Computed values

In2Ga5N7 [I-4m2]
functional: PBEsol
formation energy: -0.38 eV per atom

Hf5AlC2 [P-6m2]
functional: HSE06
theoretical band gap: 0.00 eV

Ba3Sn2O7 [Cmmm], +2% biaxial strain in the (001) plane
functional: r²SCAN
remark: without LO-TO splitting
highest zone-center phonon: 694 cm⁻¹

MgYScHfO6 [R3]
functional: r²SCAN+rVV10
volume: 12.0 Å³ per atom

Sn2PbSiO8 [Cmmm]
functional: r²SCAN
remark: without LO-TO splitting
highest zone-center phonon: 786 cm⁻¹

Sc3Zr [I4/mmm]
functional: r²SCAN
theoretical band gap: 0.00 eV

MgZnSn2As4 [I-4], +2% biaxial strain in the (100) plane, other dimensions held
functional: HSE06
theoretical smallest direct gap: 0.720 eV
energy relative to the unstrained cell: 7.996 meV/atom
mean in-plane stress, positive in tension: 2.367 GPa

PtAu2Cu [Cmmm]
functional: PBEsol
formation energy: -0.02 eV per atom

ScSbNi2O6 [R3], -1% biaxial strain in the (11-20) plane
functional: r²SCANh
remark: not the ground state
largest spin moment on one atom: 1.711 μB
experiment: ScSbNi2O6 (R3): ordered moment 1.87 μB (for Ni, in a helical model with equal moments, at 1.7 K, by neutron diffraction, on a powder)

CdO (cadmium(II) oxide) [R3m]
functional: MACE-MPA-0 (machine-learned potential)
formation energy: -1.14 eV per atom
experiment: CdO (fcc, Fm-3m): formation enthalpy -258.2 kJ/mol (298 K)

MgCdTe2 [P-4m2], +1.2% biaxial strain in the (001) plane
functional: evGW0@r²SCAN
theoretical smallest direct gap: 2.727 eV

ReSTe [F-43m]
functional: PBEsol
volume: 21.0 Å³ per atom
experiment: volume 21.19 Å³/atom (diffraction)

ScNaTe2 [P-3m1]
functional: vdW-DF2
electron effective mass: 0.95 electron masses

TiP-type hafnium phosphide [P63/mmc]
functional: LDA
volume: 17.2 Å³ per atom

Nb3CON [Imm2]
functional: LDA
density of states within about 0.4 eV of the Fermi level: 0.202 states/eV per atom

YSc2In3Se6 [C2/m]
functional: r²SCAN
volume: 26.5 Å³ per atom

RbGe (rubidium germanide) [P-62m]
functional: HSE06
theoretical band gap: 1.65 eV

VWAuPt [Pmmm]
functional: PBEsol
volume: 14.9 Å³ per atom

CrGa2S4 [P-3m1], -1.5% biaxial strain in the (0001) plane
functional: PBEsol+DMFT
largest lasting moment of a d shell in the paramagnet: 3.828 μB
largest instantaneous moment of a d shell: 3.960 μB

LaPd2Au4 [I4/mmm], on the lattice of SrPd2Au4
functional: HSE06
theoretical band gap: 0.00 eV

Ti2ZnNi3Al2 [P-4m2]
functional: PBEsol
phonon-limited resistivity at 300 K: 53.6 μΩ cm

palmierite-type barium orthovanadate, at 4 GPa
functional: r²SCAN+SOC
theoretical band gap: 4.24 eV
experiment: Ba3V2O8 (R-3m) at ambient pressure: band gap 3.8 eV (powder, diffuse reflectance)

RbVOBr4 [C2]
functional: r²SCAN
remark: doubtful
electron effective mass: 3.32 electron masses

ZrNbTi2N4 [Pmm2]
functional: LDA
remark: doubtful: it includes the strain energy of another functional's geometry
formation energy: -1.90 eV per atom